Computed values

rock-salt scandium monosulfide (space group Fm3̄m, No. 225), at a pressure of 8 GPa by LDA → volume 15.6 Å³ per atom [experimental value: ScS (Fm-3m) at ambient pressure: volume = 17.23 Å³/atom (diffraction)]
sodium indate (space group R3̄m, No. 166), under biaxial strain of +2.4% in the (0001) plane by PBEsol → volume 12.8 Å³ per atom
face-centered cubic zirconium by PET-MAD-S 1.6 (machine-learned potential) → volume 23.6 Å³ per atom [experimental value: Zr (Im-3m): volume = 23.72 Å³/atom (diffraction)]
ordered Ba₀.₅Sr₀.₅Al₄ (space group Cmmm, No. 65) by PBEsol → volume 22.4 Å³ per atom
HgBr2 (space group R-3m) by vdW-DF → volume 31.2 Å³ per atom [experimental value: HgBr2 (Cmc21): volume = 32.73 Å³/atom (diffraction)]
pyrite FeS2 (space group Pa-3), at 5 GPa by PBE → volume 12.9 Å³ per atom [experimental value: FeS2 (Pa-3) at ambient pressure: volume = 13.24 Å³/atom (diffraction)]
SiGe (space group P3m1) by PBEsol → volume 21.3 Å³ per atom
CNNbTi (space group P3m1, No. 156) by PET-OMat-S (machine-learned potential) → volume 10.9 Å³ per atom
BeWO4 (space group F-43m) by SevenNet-0 (machine-learned potential) → volume 20.7 Å³ per atom
CaMg2As2 (space group P-3m1), at 1 GPa by LAK → volume 23.1 Å³ per atom [experimental value: CaMg2As2 (P-3m1) at ambient pressure: volume = 23.26 Å³/atom (diffraction)]
cubic gallium phosphide by r²SCAN → volume 20.6 Å³ per atom [experimental value: volume = 20.24 Å³/atom (diffraction)]
ordered Al₀.₅In₀.₅N (space group R3̄m, No. 166) by revPBE → volume 10.9 Å³ per atom
zinc-blende cadmium sulphide (space group F4̄3m, No. 216), under biaxial strain of -0.75% in the (111) plane by Stillinger-Weber (force field) → volume 24.6 Å³ per atom [experimental value: unstrained CdS (F-43m): volume = 24.81 Å³/atom (diffraction)]
SbZr (space group Fm3̄m, No. 225) by LDA → volume 23.6 Å³ per atom
AlTa (space group P4/mmm, No. 123) by r²SCAN → volume 16.6 Å³ per atom
hexagonal close-packed rhenium by LDA → volume 14.3 Å³ per atom [experimental value: volume = 14.71 Å³/atom (diffraction)]